Lattice constant a, by material and method

ZrNiAl-type GdPdAl: calculated: PBEsol 7.039 Å | experiment: 7.2 Å (295 K, XRD)
C15b HfNi5: calculated: r²SCAN 6.619 Å; LDA 6.516 Å; PBEsol 6.579 Å; PBE 6.676 Å | experiment: 6.69 Å (fcc)
LaNi4B (P6/mmm): calculated: PBE 5.089 Å; r²SCAN 5.074 Å | experiment: 5.122 Å (298 K)
SmTlS2 (R-3m): calculated: PBEsol 4.084 Å | experiment: 4.13 Å (alpha-NaFeO2 type)
CsK2YbP2O8 (P-3m1): calculated: PBEsol 5.74 Å; r²SCAN 5.605 Å | experiment: 5.62 Å (293 K, diffraction)
L21 Ru2MnGe: calculated: PBEsol 5.928 Å; PBE0 5.976 Å; r²SCAN0 5.965 Å; PBE 6.001 Å; LDA 5.881 Å | experiment: 5.985 Å (powder)
YPtSn (P-62m): calculated: r²SCAN 7.484 Å | experiment: 7.433 Å (Fe2P type)
RuZn3 (I4/mmm): calculated: PBEsol 3.72 Å; r²SCAN 3.744 Å | experiment: 3.768 Å (293 K, diffraction)